At the r2SCAN+rVV10 level, pyrochlore sodium tantalate shows a volume of 14.0 Å³/atom. In the lab, NaTaO3 (Pnma) shows a volume of 12.54 Å³/atom (diffraction). According to r2SCAN+D4, TiI2F2 (R3) has a volume of 27.7 Å³/atom. According to DFT (r2SCAN), CrTiGe (P-62m) (spin polarisation off) has a volume of 14.1 Å³/atom. According to r2SCAN+rVV10, Cs2TaO2F5 (P1) has a volume of 18.1 Å³/atom. At the r2SCAN+U+rVV10 level, cesium silver iron chloride (Cs2AgFeCl6) (Cm) shows a volume of 26.7 Å³/atom. According to r2SCANh, RhBa2Li (Fm-3m) has a volume of 30.1 Å³/atom. At the DFT (PBE) level, mercuric fluoride (HgF2) (I4/mcm) shows a volume of 14.9 Å³/atom. Experimentally, HgF2 (Fm-3m) has a volume of 14.17 Å³/atom (diffraction). According to DFT (r2SCAN), Al3Ti4C2 (P3m1) has a volume of 14.2 Å³/atom.